Simulation summary

crystal, symmetry, functional, result, expt.
AuHg2Te2F, Pm, r2SCAN+D4, volume per atom 25.8 Å³ per atom, -
TlPbN3O6, P1, DFT-r2SCAN, net magnetization 0.00 μ_B/atom, -
TlCdZrF7, Cmcm, DFT-r2SCAN, volume per atom 16.1 Å³ per atom, -
Ag5Mn4O10, P1, r2SCAN+U, volume per atom 12.3 Å³ per atom, -
NiCoO2, R-3m, DFT-r2SCAN, net magnetization 0.25 μ_B/atom, -
RhBa3Li, P63/mmc, "r2SCAN+rVV10, at 300 K with vibrations", vibrationally corrected r²SCAN volume at 300 K 43.27 Å³ per atom, -
Ga2Pd6Ge, P-62m, DFT-PBE, formation energy -0.57 eV per atom, -
copper bismuthate, C2/c, DFT-r2SCAN, volume per atom 15.4 Å³ per atom, "Bi2CuO4 (P4/ncc): volume = 15.03 Å³/atom (290 K, diffraction)"
Os2Re3V3B4, Pm, DFT-r2SCAN, D_calc 14.32 g/cc; atomization energy per atom 6.93 eV per atom; density of states at the Fermi level 0.62 per eV per atom, -
Ni4Fe2KSe2, P4/mmm, DFT-PBE, D_calc 6.20 g/cc; energy relative to competing phases 70 meV atom⁻¹; atomization energy per atom 4.19 eV per atom; density of states at the Fermi level 0.57 per eV per atom, -
Sr3Ba2Cl9, C2, r2SCAN+rVV10, formation energy -2.81 eV per atom, -
2H-silver ferrite, -, DFT-r2SCAN, formation energy -1.12 eV per atom, -